DFT results

| Formula | Symmetry | System | Theory | Remark | Result | experiment |
|---|---|---|---|---|---|---|
| C2 Si1 Zr1 | #156 | - | HSE06@PBE | - | calculated largest energy gap near the Fermi level 1.094 eV; calculated HOMO-LUMO energy gap ΔE_HL 1.094 eV | - |
| BiTeCl | P63mc | Sb substituting for Te, under +4.5% of biaxial strain in the (0001) plane (on the ordered crystal's own axes), 12.5% Sb | DFT (LDA) | - | calculated largest energy gap near the Fermi level 0.711 eV; calculated HOMO-LUMO energy gap ΔE_HL 0.000 eV | BiTeCl (P63mc): band gap 0.77 eV (an absorption edge that doping may raise slightly, at 5 K, by infrared transmission, on thin flakes) |
| InAlN2 | P3m1 | - | DFT (PBEsol) | - | calculated largest energy gap near the Fermi level 0.306 eV; calculated HOMO-LUMO energy gap ΔE_HL 0.306 eV | Al0.5In0.5N (alloy, wurtzite, P63mc): optical gap 2.56 eV (film, sputtered on sapphire, degenerate n-type 10^20-10^21 cm-3, Burstein-Moss shifted) |
| In2Al2P3As | P1 | under +0.5% of biaxial strain in the (001) plane (on the ordered crystal's own axes) | HSE06@PBE | - | calculated largest energy gap near the Fermi level 2.261 eV; calculated HOMO-LUMO energy gap ΔE_HL 2.261 eV | - |
| O2 Zr1 | #137 | Ta(Zr) center, 25% Ta | B3LYP | - | calculated largest energy gap near the Fermi level 4.004 eV; calculated HOMO-LUMO energy gap ΔE_HL 1.129 eV; M_tot per cell 0.996 Bohr magnetons; maximum spin magnetic moment on a single atom 0.715 Bohr magnetons | undoped O2 Zr1 (tetragonal, P42/nmc): band gap 5.8 eV |
| Bi1 S2 Tl1 | #166 | P(S) center, under +1.5% of biaxial strain in the (0001) plane, 12.5% P | hybrid DFT (HSE06) | - | calculated largest energy gap near the Fermi level 0.372 eV; calculated HOMO-LUMO energy gap ΔE_HL 0.000 eV | undoped Bi1 S2 Tl1 (R-3m): band gap 0.4 eV |
| Cd1 Cl2 | - | 2D sheet, under +0.8% of biaxial strain in its plane | PBE+D4 | - | calculated largest energy gap near the Fermi level 4.105 eV; calculated HOMO-LUMO energy gap ΔE_HL 4.105 eV | - |
| Hf1 O4 Zr1 | #115 | Sb(Zr) center, 1 in 4 | DFT (r2SCAN) | doubtful | calculated largest energy gap near the Fermi level 2.179 eV | - |
| Mo1 Se1 Te1 | #187 | - | DFT (LDA) | - | calculated largest energy gap near the Fermi level 0.265 eV; calculated HOMO-LUMO energy gap ΔE_HL 0.265 eV | - |
| Cl2 Nb1 S2 | #12 | V(S)^0 center (site 1 of 2), 30-atom cell | vdW-DF-cx | - | calculated largest energy gap near the Fermi level 1.214 eV; calculated HOMO-LUMO energy gap ΔE_HL 1.214 eV | undoped Cl2 Nb1 S2 (C2/m): band gap 1.89 eV (single crystal, 298 K, indirect, optical absorption) |
| Ag2 Mg1 S4 Sn1 | #82 | Ga(Sn) center, 1 in 4 | DFT (PBEsol) | doubtful: the moment doesn't fit the electron count, so bands are partly filled on this k-mesh | calculated largest energy gap near the Fermi level 0.767 eV; calculated HOMO-LUMO energy gap ΔE_HL 0.000 eV | - |
| Ge1 Si1 | #12 | - | HSE06@PBE | - | calculated largest energy gap near the Fermi level 1.052 eV; calculated HOMO-LUMO energy gap ΔE_HL 1.052 eV | Si0.5Ge0.5 (alloy, amorphous): optical gap 1.43 eV (film, hydrogenated a-Si,Ge:H, about 50 at.% Ge, magnetron sputtered, Tauc plot) |